Simulation summary

## ilmenite-type CaSnO3, (0001)-plane biaxial strain: -3%
r²SCAN results
energy relative to the unstrained cell: 24.66 meV/atom
mean in-plane stress, positive in tension: -9.699 GPa

## Se (C2221), -1% uniaxial strain along [010]
rev-vdW-DF2 results
longest distance from Se to its first shell of neighbours: 2.517 Å
mean transverse strain: 0.531 %

## monoclinic Ga6As3Sb2Bi (C2/m, #12)
SevenNet-0 (machine-learned potential) results
remark: without LO-TO splitting
highest zone-center phonon frequency: 145 cm-1

## monoclinic intermetallic Fe2Au6Ni (C2/m, #12)
r²SCAN results
theoretical band gap: 0.00 eV

## monoclinic TaPtS2Se2 (P2/m, #10), under an applied pressure of 4 GPa
HSE06+D3(BJ) results
density of states within about 0.2 eV of the Fermi level: 0.362 states/eV per atom

## rhombohedral silver bismuth telluride AgBiTe2 (R-3m, #166), P-3m1 before relaxation
MS2 results
remark: doubtful
energy relative to the R-3m structure: -6.30 meV/atom

## orthorhombic molybdenum vanadium silicide MoVSi (Pnma, #62)
GGA-PBEsol results
bulk modulus: 231 GPa

## orthorhombic intermetallic Fe2CoPt2Ni3 (Pmmm, #47), under an applied pressure of 4 GPa
GGA-PBEsol results
volume: 11.7 Å³/atom

## tetragonal intermetallic In2ScPd3 (P4/mmm, #123)
GGA-PBEsol results
density: 9.533 g/cm³
mean distance to the nearest neighbour: 2.811 Å
lattice constant a: 3.301 Å
lattice constant c: 9.491 Å
mean distance from the In site to its 14 nearest neighbours: 3.015 Å

## monoclinic intermetallic Co3RuAl2 (Cm, #8)
PET-OMat-S (machine-learned potential) results
shear modulus (Hill average): 64.71 GPa
Young's modulus (Hill average): 171.7 GPa
Poisson's ratio (Hill average): 0.326
longitudinal speed of sound in a polycrystal: 5.768 km/s
transverse speed of sound in a polycrystal: 2.928 km/s
elastic Debye temperature: 424.8 K

## rhombohedral intermetallic HfZn3Ga3 (R-3m, #166), (0001)-plane biaxial strain: -1%
r²SCAN results
density of states within about 0.2 eV of the Fermi level: 0.245 states/eV per atom
energy relative to the unstrained cell: 2.613 meV/atom
mean in-plane stress, positive in tension: -2.449 GPa

## trigonal Ba2PbScTi2O9 (P-3m1, #164)
GGA-PBEsol results
theoretical band gap: 0.00 eV

## Y12InSn3 (P4/mmm)
SevenNet-0 (machine-learned potential) results
remark: without LO-TO splitting
highest zone-center phonon frequency: 124 cm-1

## tetragonal Mg2SnSiN4 (I-42m, #121), under an applied pressure of 3 GPa
TPSS results
volume: 12.0 Å³/atom

## trigonal Hf2Sn3S4Se6 (P3m1, #156), (0001)-plane biaxial strain: +0.75%
rev-vdW-DF2 results
volume: 24.8 Å³/atom

## Ca2CuO3 (Immm), at 15 GPa
HSE results
theoretical band gap: 0.00 eV
measured: Ca2CuO3 (Immm) at ambient pressure: band gap = 1.7 eV (electron spectroscopy)

## tetragonal lithium titanium sulfide Li4TiS4 (I-42m, #121)
LDA results
hole mass (harmonic mean over directions): 1.450 m_e

## monoclinic H2VO3 (C2/c, #15), ferromagnetic order
r2SCAN+D3(BJ) results
largest spin moment on one atom: 1.064 μB

## monoclinic SrCF (C2/m, #12)
LDA results
theoretical smallest direct gap: 3.523 eV

## MnF3 (Pm-3m), spins alternating (111) planes
r²SCAN results
net magnetic moment: 0.00 μB/atom

## C2N2 (Pbca)
r2SCAN+D3(BJ) results
theoretical band gap: 4.80 eV

## tetragonal zirconium molybdenum nitride Zr4MoN4 (I4/m, #87)
LDA results
remark: doubtful: it includes the strain energy of another functional's geometry
formation energy: -1.81 eV/atom

## Co3Al2Se6 (R3)
MACE-MPA-0 (machine-learned potential) results
volume: 22.1 Å³/atom

## orthorhombic intermetallic Pd5Bi (Cmme, #67), +2.25% strain applied along the [100] axis
r²SCAN results
density of states within about 0.4 eV of the Fermi level: 0.686 states/eV per atom
energy relative to the unstrained cell: 2.503 meV/atom
uniaxial stress, positive in tension: 2.034 GPa

## tetragonal B4P3As (I-42m, #121)
QSGW results
theoretical band gap: 2.10 eV

## tetragonal intermetallic HfTiCoIn (P4mm, #99), +1% strain applied along the [110] axis
r²SCAN results
density of states within about 0.2 eV of the Fermi level: 0.821 states/eV per atom
mean Fermi velocity: 2.500 10⁵ m/s
spin polarisation near the Fermi level: 13.15 %
largest spin moment on one atom: 1.290 μB

## orthorhombic lead aluminum hafnium oxide PbAl2HfO6 (Amm2, #38)
HSE results
density: 7.990 g/cm³
mean distance to the nearest neighbour: 1.902 Å
lattice constant a: 3.371 Å
lattice constant b: 7.397 Å
lattice constant c: 8.929 Å
mean distance from the Hf site to its 8 nearest neighbours: 2.240 Å

## orthorhombic intermetallic RhPd3 (Pmmm, #47)
HSE12s results
remark: doubtful
density of states within about 0.2 eV of the Fermi level: 0.419 states/eV per atom
largest spin moment on one atom: 1.743 μB

## hexagonal V2CS (P6_3/mmc, #194)
HSE results
volume: 11.1 Å³/atom

## tetragonal intermetallic SrCu4Sn2 (I4/mcm, #140), (001)-plane biaxial strain: +2.4%
MS1 results
density of states within about 0.4 eV of the Fermi level: 0.303 states/eV per atom

## Sr2Pt3AuPb4 (P-4m2)
LDA results
density of states within about 0.2 eV of the Fermi level: 0.509 states/eV per atom

## TiMoSe2Te2 (P3m1), +2.4% biaxial strain in the (0001) plane
r2SCAN+rVV10 results
lattice constant a: 3.602 Å
lattice constant c: 13.30 Å
density: 6.187 g/cm³
mean distance to the nearest neighbour: 2.640 Å
shortest distance from Se to its first shell of neighbours: 2.555 Å
longest distance from Se to its first shell of neighbours: 2.589 Å